Calculated properties

1. Hf$_7$Ni$_3$S$_{14}$ (space group P-3): DFT (PBEsol) (remark: the magnetic order is undecided) largest atomic magnetic moment 0.16 μ_B, magnetization 0.00 T, spin polarization ratio at the Fermi energy (absolute value) 41 %, ferromagnetic stabilization energy relative to the lowest competing magnetic order 1 meV per magnetic atom
2. NiBi$_2$O$_6$ (space group Pbcn): r2SCAN+U largest atomic magnetic moment 1.58 μ_B, magnetization 0.00 T, spin polarization ratio at the Fermi energy (absolute value) 0.00 %, ferromagnetic stabilization energy relative to the lowest competing magnetic order -19 meV per magnetic atom
3. TiNbO3 (space group R-3): r2SCAN meta-GGA (remark: the magnetic order is undecided) largest atomic magnetic moment 0.23 μ_B, magnetization 0.00 T, spin polarization ratio at the Fermi energy (absolute value) 0.00 %, ferromagnetic stabilization energy relative to the lowest competing magnetic order -1 meV per magnetic atom
4. cubic Ti$_2$MnO$_4$: r2SCAN meta-GGA largest atomic magnetic moment 3.86 μ_B, magnetization 0.45 T, spin polarization ratio at the Fermi energy (absolute value) 93 %, ferromagnetic stabilization energy relative to the lowest competing magnetic order 4 meV per magnetic atom
5. CuMn (space group P4/nmm): r2SCAN meta-GGA largest atomic magnetic moment 3.72 μ_B, magnetization 0.00 T, spin polarization ratio at the Fermi energy (absolute value) 0.00 %, ferromagnetic stabilization energy relative to the lowest competing magnetic order -249 meV per magnetic atom
6. Ga$_2$Ni$_5$Te$_2$ (space group P-3m1): r2SCAN meta-GGA (remark: the magnetic order is undecided) largest atomic magnetic moment 0.17 μ_B, magnetization 0.04 T, spin polarization ratio at the Fermi energy (absolute value) 16 %, ferromagnetic stabilization energy relative to the lowest competing magnetic order 1 meV per magnetic atom
7. manganese aluminum boride MAB phase (space group Cmmm): DFT (PBEsol) largest atomic magnetic moment 0.62 μ_B, magnetization 0.00 T, spin polarization ratio at the Fermi energy (absolute value) 0.00 %, ferromagnetic stabilization energy relative to the lowest competing magnetic order -18 meV per magnetic atom; vs experiment: ordered moment 0.71 μB (for Mn, at 1.6 K, by neutron diffraction)
8. Ti$_4$Mn$_5$O$_{18}$ (space group P-1): r2SCAN meta-GGA largest atomic magnetic moment 2.49 μ_B, magnetization 0.00 T, ferromagnetic stabilization energy relative to the lowest competing magnetic order -13 meV per magnetic atom
9. TiMnO$_4$ (space group I4$_1$md): r2SCAN+U largest atomic magnetic moment 2.56 μ_B, magnetization 0.00 T, ferromagnetic stabilization energy relative to the lowest competing magnetic order -6 meV per magnetic atom
10. Fe$_6$MnGe$_2$ (space group P-3m1): r2SCAN meta-GGA largest atomic magnetic moment 2.77 μ_B, magnetization 0.00 T, spin polarization ratio at the Fermi energy (absolute value) 0.00 %, ferromagnetic stabilization energy relative to the lowest competing magnetic order -16 meV per magnetic atom
11. MoMn3B4 (space group Cmc21): r2SCAN meta-GGA largest atomic magnetic moment 2.50 μ_B, magnetization 1.17 T, spin polarization ratio at the Fermi energy (absolute value) 35 %, ferromagnetic stabilization energy relative to the lowest competing magnetic order 38.9 meV per magnetic atom
12. VS (space group P63/mmc): r2SCAN meta-GGA largest atomic magnetic moment 2.22 μ_B, magnetization 0.00 T, ferromagnetic stabilization energy relative to the lowest competing magnetic order -352 meV per magnetic atom
13. WCrSrBaO$_6$ (space group F-43m): r2SCAN meta-GGA largest atomic magnetic moment 2.18 μ_B, magnetization 0.19 T, spin polarization ratio at the Fermi energy (absolute value) 100 %, ferromagnetic stabilization energy relative to the lowest competing magnetic order 228 meV per magnetic atom
14. CoYCsS$_3$ (space group Cmcm): r2SCAN+rVV10 largest atomic magnetic moment 2.27 μ_B, magnetization 0.00 T, ferromagnetic stabilization energy relative to the lowest competing magnetic order -45 meV per magnetic atom
15. MnLa$_2$BaSeS$_4$ (space group I4/mcm): r2SCAN meta-GGA largest atomic magnetic moment 4.01 μ_B, magnetization 0.00 T, ferromagnetic stabilization energy relative to the lowest competing magnetic order -25 meV per magnetic atom
16. trirutile WV$_2$O$_6$: r2SCAN+U largest atomic magnetic moment 1.51 μ_B, magnetization 0.00 T, ferromagnetic stabilization energy relative to the lowest competing magnetic order -20 meV per magnetic atom; vs experiment: ordered moment 0.9 μB (for V, neutron powder diffraction)